Computed values

calcium cadmium silicide (CaCdSi) (space group P63/mmc) by revTPSS (remark: doubtful: it includes the strain energy of another functional's geometry) -> formation energy -0.35 eV per atom
wolframite-type scandium orthoniobate by r2SCAN0 -> computed band gap 6.24 eV [experimental value: band gap = 4.8 eV (monoclinic wolframite-type, powder, UV-vis diffuse reflectance)]
Ba-Pt-In compound BaPt2In (space group R-3m) by DFT-PBEsol -> lowest optical phonon at the zone centre (negative if imaginary) 56.47 cm⁻¹, resistivity from phonons at 300 K (in the basal plane) 11.96 μΩ cm, resistivity from phonons at 300 K (along c) 96.82 μΩ cm, electron-phonon coupling constant λ 0.330, electrons' mean free path at 300 K 9.882 nm
KNa4CuO2Se (space group P4/mmm), +3% strain along [001], no Poisson relaxation by DFT-HSE06 -> computed band gap 2.67 eV
Ta2Pd3Ru3Si4 (space group I4/mmm) by DFT-r2SCAN -> formation energy -0.36 eV per atom
Rh-In compound Rh7In (space group Fm-3m) by PET-OMat-S (machine-learned potential) -> longitudinal speed of sound in a polycrystal 5.603 km/s, transverse speed of sound in a polycrystal 3.089 km/s, elastic Debye temperature 418.4 K
TaWSi2C4 (space group P3m1) by DFT-PBEsol -> volume 11.7 Å³ per atom
lead zinc mercury sulfide (PbZnHg2S4) (space group I-42m) by DFT-r2SCAN -> static dielectric constant 17.4
Hf-Nb-Ni-Pd compound Hf4Nb4NiPd3 (space group I4mm) by DFT-HSE06 -> density of states within about 0.4 eV of the Fermi level 0.615 states/eV per atom
La3Y3Au4Zn2 (space group I4/mmm) by MACE-MPA-0 (machine-learned potential) -> formation energy -0.65 eV per atom
AgAu3Br3I (space group Cm) by mBEEF -> volume 36.8 Å³ per atom
KInC2O6 (space group R-3), biaxially strained by -0.8% in the (0001) plane by DFT-PBEsol (remark: without LO-TO splitting) -> highest zone-center phonon frequency 1401 cm⁻¹